Calculated properties

BeHgTe₃Zn (C222₁, orthorhombic) was studied in r2SCAN+rVV10, where its density equals 6.53 g/cm³, its signed distance to the hull of all other phases (positive above) equals 13 meV atom⁻¹ and its E_coh per atom equals 2.68 eV per atom. Within DFT-HSE06, Mg₂O₈Pt₃ (R3̄m, rhombohedral) is found to have a calculated band gap Eg of 3.51 eV. Within r2SCAN+rVV10, BeMgSe₂ (I4̄2d, tetragonal) is found to have a compression modulus of 64 GPa. CuNiO₄V (Cmcm, orthorhombic) was studied in r2SCAN+rVV10, where its shear modulus equals 56 GPa and its Young's modulus equals 150 GPa. Within DFT-r2SCAN, Cu₂NiSn₃ (P6₃/mmc, hexagonal) is found to have a total magnetic moment per atom of 0.00 μ_B/atom. the (010) Bi₈In₃IrO₂₈SbTa₃ surface (P1, triclinic) was studied in DFT-r2SCAN, where its surface energy per unit area equals 0.94 J/m². Within r2SCAN+U+rVV10, AsKNi₂O₇Ti (R3̄, rhombohedral) is found to have a largest atom-resolved magnetic moment of 1.71 μ_B, a volume magnetization μ0M of 0.00 T and a min(E_non-FM) − EFM of -1 meV per magnetic atom. Within DFT-HSE06, Pb2MgNb2O10 (P42/mnm) is found to have a calculated band gap Eg of 2.98 eV. Within DFT-r2SCAN, ordered Hf₀.₂₅Zr₀.₇₅O₂ (P1, triclinic) is found to have a density of 7.09 g/cm³, a signed distance to the hull of all other phases (positive above) of 18 meV atom⁻¹ and an E_coh per atom of 7.59 eV per atom. beta-indium(II) selenide (P6₃/mmc, hexagonal) was studied in DFT-r2SCAN, where its compression modulus equals 19 GPa. When InSe (3-layer polytype, R3m) is measured, the bulk modulus is 24 GPa (single crystal, single-crystal X-ray diffraction under pressure). Within DFT-r2SCAN, AlB₁₂C₆N₁₀ (Amm2, orthorhombic) is found to have a volume per atom of 10.0 A^3/atom. Within r2SCAN+D4, BiPtTe (P3m1) is found to have a density of 11.33 g/cm³, a signed distance to the hull of all other phases (positive above) of 11 meV atom⁻¹ and a DOS at EF of 0.46 per eV per atom. In the lab, BiPtTe (maslovite, Pa-3) shows a density of 11.81 g/cm³ (calculated from X-ray cell).